Calculated properties

We ran DFT-PBE on the (010) surface of Ta2AsP (space group Imm2) (5.1 Å film) and found that its mean density of states in a window of roughly ±0.2 eV centred on E_F is 0.845 states/eV per atom. When Al5InP3As3 (space group Pm) is calculated with PET-OMAD-S (machine-learned potential), the volume per atom is 22.4 Å³ per atom. When the IrPtGeSi (010) surface (space group Pmc2_1) (6.1 Å thick film) is calculated with DFT-PBE, the mean density of states in a window of roughly ±0.2 eV centred on E_F is 0.293 states/eV per atom. When In3AlGa2P3As3 (space group P31m) is calculated with PBE+D3(BJ) (remark: doubtful: the gap is so narrow that the bands may be crossed or inverted), the calculated band gap is 0.10 eV. When Co2B (dicobalt boride) (space group I4/mcm) is calculated with DFT-PBEsol, the mean density of states in a window of roughly ±0.2 eV centred on E_F is 1.063 states/eV per atom, the spin polarisation of the electronic states near the Fermi level is -49.62 % and the largest on-site spin moment is 0.902 Bohr magnetons. Measurements on it find an ordered moment of 0.76 μB (tetragonal I4/mcm, for Co, magnetization). We ran SevenNet-0+D3(BJ) (machine-learned potential) on a two-dimensional crystal of ordered In0.5Ga0.5S0.5Se0.5 (space group R3m) (2-layer) and found that its cleavage energy is 0.31 J/m². We ran DFT-PBE on the (100) surface of In2Ga3N2As3 (space group Imm2) (7.8 Å film) and found that its ionization potential is 4.67 eV. We ran LDA (VWN) on Sb substituting for Si in 2H-SiC (space group P63mc) (under -0.75% of biaxial strain in the (0001) plane, 25% Sb) (remark: doubtful) and found that its cell spin magnetic moment is 0.000 Bohr magnetons and its largest on-site spin moment is 0.000 Bohr magnetons. We ran DFT-PBE on Hf4TiCrC2N4 (space group Amm2) (remark: doubtful) and found that its total magnetic moment per atom is 0.20 μB per atom. We ran MACE-MPA-0 (machine-learned potential) on BaPbSr2Sn4O12 (space group I4/mmm) and found that its volume per atom is 14.1 Å³ per atom. We ran DFT-PBEsol on a neutral cadmium-on-magnesium antisite defect in ordered Mg0.5Cd0.5F2 (space group P4/mmm) (supercell of 24 atoms) and found that its average displacement of first-nearest-neighbor atoms away from the defect site is 0.102 angstrom and its largest displacement magnitude among host-lattice atoms is 0.104 angstrom. We ran HSE06@PBE on a (010)-oriented surface of Li2HfO3 (lithium metahafnate) (space group C2/c) (13.4 Å thick film) and found that its calculated minimum direct band gap is 4.788 eV. When the (110) surface of rutile TiO2 (space group P42/mnm) (12.9 Å film) is calculated with PET-MAD-S 1.6+D3(BJ) (machine-learned potential), the surface energy per unit area is 0.85 J/m². In experiments on TiO2 (rutile, P42/mnm), the mean surface energy is 2.2 J/m² (surface enthalpy). When the Ta5NbC6 (010) surface (space group C2/m) (4.8 Å thick film) is calculated with DFT-PBE, the surface energy per unit area is 3.44 J/m². When a neutral yttrium-on-scandium antisite defect (site 2 of 3) in YSc2N3 (space group Pmmm) (supercell of 24 atoms) is calculated with DFT-PBEsol, the average displacement of first-nearest-neighbor atoms away from the defect site is 0.062 angstrom and the largest displacement magnitude among host-lattice atoms is 0.068 angstrom. We ran PBE+D3(BJ) on ordered W0.5Mo0.5S1.5Se0.5 (space group P3m1) and found that its lattice constant a is 3.180 angstrom and its c-axis lattice parameter is 12.27 angstrom. We ran r²SCAN+rVV10 on YAuGe (space group P6_3mc) and found that its mean density of states in a window of roughly ±0.2 eV centred on E_F is 0.239 states/eV per atom. When the (0001) surface of Ru3Ga (space group P63/mmc) (8.7 Å film) is calculated with DFT (LDA), the total magnetic moment per atom is 0.00 μB per atom. We ran DFT-PBE on the orthorhombic chromium(III) vanadate (110) surface (space group Cmcm) (13.8 Å thick film) (remark: doubtful: it includes the strain energy of another functional's geometry) and found that its surface energy per unit area is 1.43 J/m². We ran hybrid DFT (HSE06) on a neutral tin-on-selenium antisite defect (next to 2 Sn and 1 Zr) in a sheet of Sn2ZrPtS4Se4 (supercell of 36 atoms) and found that its calculated widest band gap in the vicinity of the Fermi level is 0.660 eV. We ran DFT-PBEsol on the (010) surface of PdNiGe2 (space group Pmc21) (6.0 Å film) and found that its surface energy per unit area is 1.66 J/m². We ran DFT-PBE on GeSiO4 (space group C2221) and found that its heat of formation is -2.18 eV/atom. When the (010) surface of Ni2Ge (space group Pnma) (7.6 Å film) is calculated with DFT-PBEsol, the mean density of states in a window of roughly ±0.2 eV centred on E_F is 0.630 states/eV per atom. When a neutral phosphorus-on-gallium antisite defect in ordered In0.5Ga0.25Al0.25P (space group R3m) (32-atom supercell, referenced to the pure elements) is calculated with DFT-PBE, the E_f is 2.33 eV. When the ordered In0.5Ga0.5P0.5As0.5 (11-20) surface (space group R3m) (12.4 Å thick film) is calculated with r²SCAN+D3(BJ), the electron affinity is 3.92 eV. We ran PET-MAD-S 1.6 (machine-learned potential) on PtCoO2 delafossite and found that its volume per atom is 10.2 Å³ per atom. We ran HSE06@PBE on the gamma-lithium aluminium oxide (001) surface (6.3 Å thick film) and found that its electron affinity is 2.17 eV. We ran HSE06@PBE on the chalcopyrite magnesium silicon nitride (110) surface (9.8 Å thick film) and found that its calculated minimum direct band gap is 4.047 eV. As measured, MgSiN2 (Pna21) has a smallest direct gap of 6.35 eV (film, optical transmittance). We ran DFT (LDA) on NiAl2 (space group Immm) and found that its volume per atom is 12.6 Å³ per atom. When the (100) surface of beta-Ga2O3 (space group C2/m) (17.9 Å film) is calculated with DFT-PBE, the electron affinity is 4.73 eV. As measured, it has an electron affinity of 4 eV (single crystal, (100) face, photoemission spectroscopy). We ran vdW-DF-cx on the neutral yttrium vacancy (site 1 of 3) in Y3GaAlN5 (space group Cm) (30-atom supercell, referenced to the pure elements) (remark: doubtful: it includes the strain energy of another functional's geometry) and found that its E_f is 8.18 eV. When the neutral vanadium vacancy in TiVC2 (space group R-3m) (supercell of 28 atoms) is calculated with revPBE, the mean density of states in a window of roughly ±0.4 eV centred on E_F is 0.346 states/eV per atom.